First-principles data

ScAg₃Zn₈ (P3m1, #156)
functional: r²SCAN
density: 8.00 g/cm³
energy above competing phases: 32 meV/atom
cohesive energy: 2.17 eV/atom
states at Fermi level: 0.35 per eV per atom

(112̄0) ordered Mg₀.₅Hg₀.₅Te surface (R3m, #160)
functional: band alignment in G0W0 (on r2SCAN's bands)
remark: about 0.3 eV more on a face of like energy
ionisation energy by G0W0: 6.10 eV
electron affinity by G0W0 at the most stable face: 4.91 eV

Cd2SnGeP4 (I-4), (110) surface
functional: r2SCAN+rVV10
semilocal electron affinity: 4.33 eV
semilocal ionisation energy: 5.39 eV

Sc₃Zr₄N₈ (C2/m, #12)
functional: r²SCAN
bulk modulus: 212 GPa

Ni2N (P4/mmm)
functional: r²SCAN
remark: with most of the surface rearranged
elongation of the equilibrium shape: 1.66
flatness of the equilibrium shape: 1
share of the equilibrium shape on its main form of face: 53 %
mean surface energy of the equilibrium shape: 1.37 J/m²
formation energy of a 5 nm particle: 0.197 eV per atom
sphericity of the equilibrium shape: 0.89

ZnInGaO4 (P21/m)
functional: HSE
volume: 11.7 Å³/atom

ScPdPt6 (P4/mmm), (112) surface
functional: r²SCAN
work function: 5.14 eV

Li2PbGeS4 (I-42m)
functional: r²SCAN
bulk modulus: 41 GPa

stannite silver zinc tin sulfide
functional: r²SCAN
density: 4.78 g/cm³
energy above competing phases: 20 meV/atom
cohesive energy: 3.27 eV/atom
measured: Ag2ZnSnS4 (pirquitasite, I-4): density = 4.822 g/cm³ (calculated from X-ray cell, X-ray diffraction)

(101̄) Ho₂IrGa₃ surface (Cm, #8)
functional: r²SCAN
surface energy: 1.35 J/m2

Ga2Te5 (I4/m), (100) surface
functional: RPBE
remark: relaxed again to an a axis 6% longer than its try's
adsorption energy of C by RPBE: 4.84 eV

(110) B2 IrAl surface
functional: GGA-PBEsol
work function: 5.10 eV

lanthanum metaphosphate (LaP₃O₉) (C222₁, #20)
functional: r2SCAN+rVV10
volume: 13.8 Å³/atom
measured: volume = 13.90 Å³/atom (diffraction)

AgPtPS₂ (Cmc2₁, #36)
functional: the study of doping limits (r2SCAN, against HSE06's band edges)
n-type doping limit below the conduction-band bottom: 0.20 eV
p-type doping limit above the valence-band top: -0.39 eV

(010) TaNb₃V₄O₂₀ surface (Pm, #6)
functional: r2SCAN+rVV10
semilocal electron affinity: 6.44 eV
semilocal ionisation energy: 8.82 eV

cobalt antimony sulfide (CoSbS) (P2₁3, #198)
functional: r2SCAN+rVV10
shear modulus: 96 GPa
Young's modulus: 229 GPa

AuInF6 (P-1), no spin
functional: r²SCAN
energy of formation: -1.90 eV/atom

Sc5Ru (C2/m), (201) surface
functional: r2SCAN+rVV10
work function: 3.40 eV

FePd₆ (C2/m, #12)
functional: r²SCAN
net moment: 0.77 μB/atom

cubic perovskite SrFeO3 (Pm-3m), (100) surface
functional: r²SCAN
surface energy: 1.19 J/m2

AcGaO₃ (Pm3̄m, #221), V_O×
functional: HSE
change of the net moment by a vacancy: 0.00 μB

(104) Cs₄AuCl₃ surface (P4/mmm, #123)
functional: r2SCAN+rVV10
remark: on (104), next to Au
energy of H2's fragments side by side in the try's functional: -0.42 eV

samarium selenite (Sm₂(SeO₃)₃) (P1̄, #2), (100) facet
functional: HSE06, as a correction to r2SCAN+rVV10
remark: 4f levels left out
ionisation energy by HSE06: 7.54 eV
electron affinity by HSE06: 2.26 eV

Cu2BeSnSe4 (I-4)
functional: r2SCAN+rVV10
calculated band gap: 0.50 eV